Crystal, Symmetry, Method, Result, experimental value
MnFe2 intermetallic, Cmcm, r²SCAN, interband contribution to ε2 at 3 eV 12; interband contribution to ε2 at 5 eV 6.9, -
Ba5Bi2OTe, P4/mmm, r2SCAN+rVV10, bulk modulus K 35 GPa, -
MgPSeS2, C2/m, r2SCAN+rVV10, stiffness matrix element C11 104 GPa; stiffness matrix element C12 23.2 GPa; stiffness matrix element C13 4.6 GPa; stiffness matrix element C22 108 GPa; stiffness matrix element C23 4.3 GPa; stiffness matrix element C33 30.5 GPa, -
Rh5Pt7 intermetallic, C2/m, r²SCAN, Rh 4d partial density of states at the Fermi level per eV per Rh atom 1.86; Pt 5d partial density of states at the Fermi level per eV per Pt atom 1.21, -
SrY12Co6 intermetallic, Im-3, r²SCAN, saturation magnetisation μ_0M_s 0.037 T; DOS spin polarization at EF -4 %, -
KCuFeCl5 (potassium copper iron chloride), C2/c, r2SCAN+U+rVV10, electron mass 2° off the c-axis 1.3 m₀; electron effective mass along the b axis 8.1 m₀; electron eff. mass (2° off the (100) normal) 14 m₀, -
TiWMn, I4mm, r²SCAN, bulk modulus K 231 GPa, -
LaNi4Sn12, Im-3, r²SCAN, ratio of absorption cross-section to particle volume for a small sphere suspended in water at wavelengths of 400 to 700 nm 10 μm²/μm³; ratio of absorption cross-section to particle volume for a small sphere suspended in water at wavelengths of 700 to 1350 nm 3.4 μm²/μm³, -
Sr2Ag3Al4Si (strontium silver aluminum silicide), P-4m2, r²SCAN, volume 21.5 Å³/atom, -
Ni8Ir, I4/mmm, r²SCAN, site-projected magnetic moment of Ir 0.90 μB, -
V3W intermetallic, Fm-3m, r²SCAN, mean Bader effective charge QB of V 0.49 e; mean Bader effective charge QB of W -1.48 e, -
CeTeCl, P4/nmm, r2SCAN+rVV10 shifted to the HSE06 gap, ordinary refractive index at 589 nm 3.11; nc(589 nm) 2.92, -
Zr4In2CN, P-3m1, r²SCAN, real permittivity ε′ at 633 nm 3.2; ε2 at 633 nm 21, -
La4Rh8P9 (lanthanum rhodium phosphide), Cmcm, r²SCAN, ratio of absorption cross-section to particle volume for a small sphere suspended in water at wavelengths of 400 to 700 nm 14 μm²/μm³; ratio of absorption cross-section to particle volume for a small sphere suspended in water at wavelengths of 700 to 1350 nm 5.0 μm²/μm³, -
Ca2Pt4Sn3 intermetallic, Cmce, r²SCAN, bare conduction-electron plasma energy Ep 4.09 eV; minimum unscreened plasma energy over polarizations 3.77 eV; lowest volume plasmon energy Ep 13.43 eV; Q_LSP (−ε′/ε″) at 633 nm 0.59; solar absorptance of an opaque sample 37 %; visible light transmission (VLT) through a 10 nm film 38 %, -
RbTl4F5, I4/m, r²SCAN, splitting of the top two valence bands 0.15 eV, -
Rb3Mg2USe6 (rubidium magnesium uranium selenide), C2/m, r2SCAN+rVV10, highest spin moment in any atom-centred sphere 1.36 μB, -
LaYCu10 intermetallic, Pmmm, r²SCAN, mean Bader basin volume V_Bader of La 20.9 Å^3; mean Bader basin volume V_Bader of Y 15.2 Å^3; mean Bader basin volume V_Bader of Cu 14.4 Å^3, -
SrThCu2Ge2 (strontium thorium copper germanide), P-3m1, r²SCAN, Fermi-level DOS including spin-orbit effects 0.24 per eV per atom, -
Rh5IrS8 (rhodium iridium sulfide), F-43m, r²SCAN, rhodium 4d occupation number per atom 7.9; occupied Rh 4d band center relative to the Fermi level -2.97 eV; iridium 5d occupation number per atom 7.7; occupied Ir 5d band center relative to the Fermi level -3.30 eV; sulfur 3p occupation number per atom 4.3; occupied S 3p band center relative to the Fermi level -4.75 eV, -
Ir7Al intermetallic, Fm-3m, r²SCAN, Ir 5d partial density of states at the Fermi level per eV per Ir atom 0.64; Al 3p partial density of states at the Fermi level per eV per Al atom 0.12, -
tetragonal YOF, -, HSE, calculated band-gap energy 6.45 eV, YOF (R-3m): band gap = 7.2 eV (powder)
KRuCl6, R-3, r2SCAN+rVV10, highest spin moment in any atom-centred sphere 1.73 μB, -
Rb2Ti2O5 (rubidium titanium oxide), C2/m, r²SCAN, CBM effective mass 3.50 m₀, -